Calculated properties

## orthorhombic NaAl(CO3)(OH)2 [Imma, No. 74]
DFT-r2SCAN results
atomic volume: 9.7 A^3/atom
measured: volume = 9.84 Å³/atom (diffraction)

## B19 WIr
DFT-r2SCAN results
atomic volume: 14.9 A^3/atom
measured: volume = 14.78 Å³/atom (diffraction)

## tetragonal Pr2BiN [P4/nmm, No. 129]
r2SCAN+rVV10 results
atomic volume: 26.6 A^3/atom

## NaVO2F2 [P21]
DFT-r2SCAN results
atomic volume: 12.7 A^3/atom
measured: volume = 12.96 Å³/atom (diffraction)

## SC16 GaAs [Pa-3, No. 205]
DFT-r2SCAN results
atomic volume: 21.1 A^3/atom
measured: GaAs (F-43m): volume = 22.59 Å³/atom (diffraction)

## Sr3GdRhO6 [R-3c]
DFT-r2SCAN results
atomic volume: 14.4 A^3/atom

## orthorhombic La3BiO7 [Cmcm, No. 63]
DFT-r2SCAN results
atomic volume: 16.0 A^3/atom

## cubic Na6O(SO4)2 [Fm-3m, No. 225]
DFT-r2SCAN results
atomic volume: 13.1 A^3/atom